Computed values

compound & symmetry & method & remark & result & lab value \\
\hline
monoclinic Rb$_{3}$BaNb$_{4}$P$_{8}$O$_{32}$ & C2/m, monoclinic & PBEsol & the magnetic order is undecided & largest site-resolved magnetic moment 0.12 Bohr magnetons; μ_0M_s 0.02 T; absolute spin polarisation at the Fermi level 94 % & - \\
triclinic V$_{2}$Cu$_{3}$O$_{8}$ & P$\bar{1}$, triclinic & HSE06 & the magnetic order is undecided & largest site-resolved magnetic moment 0.75 Bohr magnetons; μ_0M_s 0.00 T & - \\
triclinic N$_{8}$O$_{16}$PtAs$_{7}$F$_{48}$ & P$\bar{1}$, triclinic & r2SCAN+rVV10 & the magnetic order is undecided & largest site-resolved magnetic moment 0.39 Bohr magnetons; μ_0M_s 0.01 T; lowest energy among non-FM spin configurations, referenced to FM 0.0 meV per magnetic atom & - \\
hexagonal Co$_{5}$Y & P6/mmm, hexagonal & r2SCAN & - & largest site-resolved magnetic moment 1.86 Bohr magnetons; μ_0M_s 1.12 T; absolute spin polarisation at the Fermi level 80 % & ordered moment 1.77 μB (CaCu5 type, for Co, 2c site, neutron diffraction), saturation magnetisation 1.06 T (CaCu5 type, 298 K) \\
tetragonal InCo$_{2}$Zr$_{2}$ & P4/mbm, tetragonal & r2SCAN & - & largest site-resolved magnetic moment 1.41 Bohr magnetons; μ_0M_s 0.00 T; absolute spin polarisation at the Fermi level 0.00 %; lowest energy among non-FM spin configurations, referenced to FM -30 meV per magnetic atom & - \\
LiVSiO4 & Cmcm & r2SCAN+U & - & largest site-resolved magnetic moment 1.52 Bohr magnetons; μ_0M_s 0.00 T; lowest energy among non-FM spin configurations, referenced to FM -42 meV per magnetic atom & - \\
La5Os2O12 & C2/m & r2SCAN & - & largest site-resolved magnetic moment 0.69 Bohr magnetons; μ_0M_s 0.00 T; lowest energy among non-FM spin configurations, referenced to FM -36 meV per magnetic atom & - \\
YScZn & P4/nmm & r2SCAN & - & largest site-resolved magnetic moment 0.34 Bohr magnetons; μ_0M_s 0.07 T; absolute spin polarisation at the Fermi level 7 %; lowest energy among non-FM spin configurations, referenced to FM 6 meV per magnetic atom & - \\
FeGa15Si8Te8 & C2 & r2SCAN+rVV10 & - & largest site-resolved magnetic moment 2.73 Bohr magnetons; μ_0M_s 0.00 T; lowest energy among non-FM spin configurations, referenced to FM -7 meV per magnetic atom & - \\
tetragonal AgFe & P4/mmm, tetragonal & r2SCAN & - & largest site-resolved magnetic moment 3.17 Bohr magnetons; μ_0M_s 1.19 T; absolute spin polarisation at the Fermi level 52 %; lowest energy among non-FM spin configurations, referenced to FM 47 meV per magnetic atom & - \\
tetragonal FeCu$_{3}$S$_{4}$ & I$\bar{4}$2m, tetragonal & HSE06 & - & largest site-resolved magnetic moment 3.67 Bohr magnetons; μ_0M_s 0.24 T; lowest energy among non-FM spin configurations, referenced to FM 195 meV per magnetic atom & - \\
Nb7VSi8O32 & Cm & r2SCAN & the magnetic order is undecided & largest site-resolved magnetic moment 1.60 Bohr magnetons; μ_0M_s 0.00 T & - \\
orthorhombic Rh$_{4}$Ge & Cmmm, orthorhombic & r2SCAN & the magnetic order is undecided & largest site-resolved magnetic moment 0.57 Bohr magnetons; μ_0M_s 0.33 T; absolute spin polarisation at the Fermi level 19 %; lowest energy among non-FM spin configurations, referenced to FM 3 meV per magnetic atom & - \\
FeNdO$_{3}$ perovskite & - & r2SCAN & 4f moments left out & largest site-resolved magnetic moment 3.80 Bohr magnetons; μ_0M_s 0.00 T; lowest energy among non-FM spin configurations, referenced to FM -300 meV per magnetic atom & ordered moment 4.57 μB (for Fe, 43 K), saturation magnetisation 0.006195 T (weak ferromagnetism of canted antiferromagnet) \\
fayalite (Fe$_{2}$SiO$_{4}$) & - & HSE06 & - & largest site-resolved magnetic moment 3.49 Bohr magnetons; μ_0M_s 0.00 T; lowest energy among non-FM spin configurations, referenced to FM -16 meV per magnetic atom & ordered moment 4.27 μB (olivine, for Fe, 40 K, neutron powder diffraction) \\
ScVO3 & Pnma & r2SCAN & the magnetic order is undecided & largest site-resolved magnetic moment 1.48 Bohr magnetons; μ_0M_s 0.00 T; lowest energy among non-FM spin configurations, referenced to FM 0.0 meV per magnetic atom & - \\
Sc4CoNi2 & R-3m & r2SCAN & the magnetic order is undecided & largest site-resolved magnetic moment 1.01 Bohr magnetons; μ_0M_s 0.00 T; absolute spin polarisation at the Fermi level 0.00 %; lowest energy among non-FM spin configurations, referenced to FM -6 meV per magnetic atom & - \\
tetragonal SnZr$_{2}$Sc & P4/mmm, tetragonal & r2SCAN & the magnetic order is undecided & largest site-resolved magnetic moment 0.22 Bohr magnetons; μ_0M_s 0.00 T; absolute spin polarisation at the Fermi level 0.00 %; lowest energy among non-FM spin configurations, referenced to FM -1 meV per magnetic atom & - \\
triclinic CoY$_{15}$Se$_{16}$S$_{16}$ & P1, triclinic & r2SCAN & - & largest site-resolved magnetic moment 2.61 Bohr magnetons; μ_0M_s 0.00 T; lowest energy among non-FM spin configurations, referenced to FM -1 meV per magnetic atom & - \\
U2RhGe2 & C2/m & r2SCAN & the magnetic order is undecided & largest site-resolved magnetic moment 2.29 Bohr magnetons; μ_0M_s 0.00 T; absolute spin polarisation at the Fermi level 0.00 %; lowest energy among non-FM spin configurations, referenced to FM -2 meV per magnetic atom & - \\
filled Ti2Ni-type Cu$_{2}$Zr$_{4}$O & - & r2SCAN & - & largest site-resolved magnetic moment 0.14 Bohr magnetons; μ_0M_s 0.12 T; absolute spin polarisation at the Fermi level 14 %; lowest energy among non-FM spin configurations, referenced to FM 15 meV per magnetic atom & - \\
orthorhombic TlBa$_{7}$O$_{16}$ & Fmm2, orthorhombic & PBE0 & - & largest site-resolved magnetic moment 0.30 Bohr magnetons; μ_0M_s 0.03 T & - \\
triclinic V$_{13}$BaO$_{18}$ & P1, triclinic & r2SCAN+U & the magnetic order is undecided & largest site-resolved magnetic moment 1.93 Bohr magnetons; μ_0M_s 0.10 T; lowest energy among non-FM spin configurations, referenced to FM -128 meV per magnetic atom & - \\
triclinic MnCo$_{16}$Ca$_{3}$O$_{32}$ & P1, triclinic & r2SCAN+U & the magnetic order is undecided & largest site-resolved magnetic moment 4.32 Bohr magnetons; μ_0M_s 0.14 T & - \\